{"compound": "SrLaZnRuO6", "space_group": "Pc", "method": "HSE06 hybrid DFT", "V/N [A^3/atom]": 12.3}
{"compound": "Ba2AsCl", "space_group": "R-3m", "method": "r2SCAN+rVV10", "V/N [A^3/atom]": 35.9}
{"compound": "tetragonal tungsten bronze Sr3Nb5O15", "method": "r2SCAN meta-GGA", "V/N [A^3/atom]": 13.3}
{"compound": "Ba3Pd7B2", "space_group": "R-3m", "method": "r2SCAN meta-GGA", "V/N [A^3/atom]": 18.7}
{"compound": "Si2ON2", "space_group": "Cmc21", "method": "r2SCAN meta-GGA", "V/N [A^3/atom]": 11.9, "experiment": "volume 11.70 Å³/atom (diffraction)"}
{"compound": "La2IrB10 (lanthanum iridium boride)", "space_group": "Pbam", "method": "r2SCAN meta-GGA", "V/N [A^3/atom]": 10.9}
{"compound": "Ti5GeSi2", "space_group": "I4/mcm", "method": "r2SCAN meta-GGA", "V/N [A^3/atom]": 15.6}
{"compound": "Pt5SnSi (platinum tin silicide)", "space_group": "P4/mmm", "method": "r2SCAN+rVV10", "V/N [A^3/atom]": 15.8}